crystal  space group  system  method  remark  result  experiment
LaRhAl5  P4/mmm, no. 123  point defect Hg_Al (3-fold site), 1 in 20  r2SCAN+SOC  doubtful  substitution energy 0.71 eV  -
LiNbO3-type ZnTiO3  R3c, no. 161  point defect Pb_Ti, 1 in 8  SevenNet-0 (machine-learned potential)  -  substitution energy 7.09 eV  -
NaLaSe2  R-3m  -  HSE06  -  volume 28.6 Å³ per atom  -
Ga8S8Te3Se  Pmm2  -  HSE06  -  formation energy -0.69 eV per atom  -
Sc3As2S  -  film with its surfaces parallel to the (010) planes, about 8 Å thick, with Al for the outermost Sc  HSE06  -  work function 4.64 eV  -
CoNi2Si6  C2/m, no. 12  point defect Ga_Si (4-fold site), 1 in 24  r2SCAN  -  lattice constant a 5.338 Å; lattice constant b 5.345 Å; lattice constant c 8.480 Å; mean distance from the doped site to its 4 nearest neighbours 2.372 Å; change in volume per atom 0.470 %  -
Cd3Sn3WO12  R3, no. 146  point defect V_Sn×, 38-atom cell  r2SCAN  -  mean outward shift of the defect site's first shell of neighbours 0.237 Å; largest shift of a host atom 0.539 Å  -
NaCrF6  Fm-3m, no. 225  -  r2SCAN+rVV10  -  net magnetic moment 0.12 μB per atom  -
Y2MnIr4Si3  P-4m2, no. 115  point defect V_Y×, 30-atom cell, from the pure elements  r2SCAN  not the ground state  formation energy 4.46 eV  -
Ag2Cu7  I4/mmm, no. 139  (1 1 0) surface plane, 5.8 Å film  HSE06  -  density of states within about 0.2 eV of the Fermi level 0.218 states/eV per atom  -
Sn2Si6C7Ge  Cm, no. 8  -  r2SCAN  -  lattice constant a 22.43 Å; lattice constant b 3.276 Å; lattice constant c 5.748 Å  -
Zr5C4N  C2/m, no. 12  point defect Si_C (site 2 of 2), 1 in 12  r2SCAN  -  lattice constant a 5.806 Å; lattice constant b 3.352 Å; lattice constant c 13.79 Å; mean distance from the doped site to its 6 nearest neighbours 2.516 Å; change in volume per atom 3.005 %  -
Y7FeI12  R-3, no. 148  -  r2SCAN  -  lattice constant a 15.58 Å; lattice constant c 10.80 Å  a = 15.351, c = 10.661 Å (single crystal, single-crystal X-ray diffraction)
Ti4O5  I4/m  (001) surface, 8.3 Å film  r2SCAN  -  work function 2.05 eV  -
Ti3Ir  Immm, no. 71  point defect V_Ti× (site 1 of 2), 36-atom cell, Ti-rich  HSE06  doubtful: it includes the strain energy of another functional's geometry  formation energy 3.75 eV  -
SrMg4Pd2  P42/mnm, no. 136  point defect Mg_Pd×, 28-atom cell, from the pure elements  r2SCAN+SOC  doubtful: it includes the strain energy of another functional's geometry  formation energy 1.94 eV  -
InNiGe  F-43m  (110) surface, 6.3 Å film  PBEsol  -  density of states within about 0.2 eV of the Fermi level 0.518 states/eV per atom  -
Sc4ZnN3  P63/mmc, no. 194  point defect Fe_Zn, 25% Fe  PBEsol  doubtful: the run may have ended in a false, metastable or unconverged electronic or spin state  spin polarisation near the Fermi level -17.71 %; net spin moment of the cell 2.18 μB  -
Cr2TiW2N5  P3m1  B substituting for N (site 1 of 5), 1 in 20  SevenNet-l3i5 (machine-learned potential)  -  substitution energy 0.69 eV  -
CdAs2  P21/c, no. 14  (0 0 1) surface plane, 8.2 Å film  r2SCAN  -  electron affinity 3.98 eV  -
MgCd2SSe2  Imm2, no. 44  (1 0 0) surface plane, 12.6 Å film  PBEsol+D3(BJ)  -  electron affinity 4.27 eV  -
CaZn2Sb2  Amm2, no. 38  (0 1 0) surface plane, 12.9 Å film  PBEsol  -  work function 4.20 eV  -
Rb2CdSnCl6  R-3  -  HSE06  -  formation energy -1.54 eV per atom  -
zircon-type LuVO4  I41/amd  Fe substituting for V, 1 in 6  HSE06  -  computed widest gap near the Fermi level 2.396 eV; computed gap between filled and empty levels 2.396 eV; net spin moment of the cell 3 μB; largest spin moment on one atom 2.321 μB  undoped LuVO4 (I41/amd): band gap = 3.8 eV (single crystal)